Bi2SbAsSe3Te3, free-standing 2D crystal / DFT-PBE (remark: doubtful) / ionization energy: 5.26 eV
ZnTe, (110) surface plane, 10.9 Å thin film / PBE+D3(BJ) / ionization energy: 5.12 eV [measured: ionisation energy 5.76 eV ((110) face)]
Si3Ge2Sn in P3m1, (11-20) surface, 6.0 Å film, hydrogen-capped / DFT-PBEsol / ionization energy: 4.70 eV
WS2, neutral S vacancy in a sheet, 36-atom cell / DFT-PBE / ionization energy: 5.67 eV
LiGaCl4 in C2/m, free-standing 2D crystal, N = 2 layers / HSE06@PBE / ionization energy: 8.73 eV
InGaSe2 in P3m1, sheet, 3 layers / HSE06@PBE (remark: doubtful) / ionization energy: 5.66 eV
BiInS3 in P2_1/m, (010) surface plane, 3.9 Å thin film / DFT-PBEsol / ionization energy: 5.92 eV
BiSbSeTe2 in R3m, free-standing 2D crystal, N = 2 layers / PBE+D3(BJ) (remark: doubtful) / ionization energy: 4.85 eV
SnPtSe4 in P2/m, free-standing 2D crystal, N = 2 layers / PBE+D3(BJ) / ionization energy: 5.29 eV
chalcopyrite AgGaS2 in I-42d, (110) surface, 4.0 Å film / DFT (LDA) / ionization energy: 6.41 eV
Cd3SeTe2 in I-4m2, (100) surface plane, 6.7 Å thin film / DFT-PBEsol / ionization energy: 5.29 eV
Ta2O5 in Cmmm, (100) surface plane, 7.7 Å thin film / PW91 / ionization energy: 6.55 eV
Cu3In2AlO6 in C2/m, (100) surface plane, 10.1 Å thin film / DFT-PBEsol / ionization energy: 5.01 eV
Ge2BiSbTe5 in Cm, (010) surface, 12.1 Å film / DFT (LDA) / ionization energy: 4.87 eV
Li2TaNbO6 in R-3, (11-20) surface plane, 5.2 Å thin film / r²SCAN+D3(BJ)-ATM / ionization energy: 7.20 eV
orthorhombic PbF2, (010) surface plane, 9.6 Å thin film / DFT (r2SCAN) / ionization energy: 6.35 eV
PbSnI6 in R3, sheet, 2 layers / DFT (LDA) / ionization energy: 6.33 eV
Al5GaAs6 in P31m, (10-10) surface plane, 6.1 Å thin film / DFT-PBE / ionization energy: 5.42 eV
zinc blende CdS, (110) surface plane, 18.5 Å thin film / DFT-PBE / ionization energy: 5.96 eV [measured: CdS (phase not stated): ionisation energy 6.7 eV (single crystal, (110) face, 1x1 surface)]
Ga6SeS5, sheet / SCAN (remark: doubtful) / ionization energy: 6.52 eV
Bi2BrI5 in Cm, sheet, 4 layers / PBEsol+D3(BJ) (remark: doubtful) / ionization energy: 6.49 eV
TlBiSe2 in R-3m, (11-20) surface plane, 8.6 Å thin film / HSE03 / ionization energy: 5.04 eV
wurtzite GaAs in P63mc, (10-10) surface, 13.7 Å film / HSE06@PBE / ionization energy: 5.21 eV [measured: GaAs (F-43m): ionisation energy 5.5 eV (photoemission threshold)]
CsMgCl3, film with its surfaces parallel to the (11-20) planes, thickness ≈ 7 Å, indices referred to the ordered cell, I substituted for the outermost Cl / PBEsol+D3(BJ) / ionization energy: 5.99 eV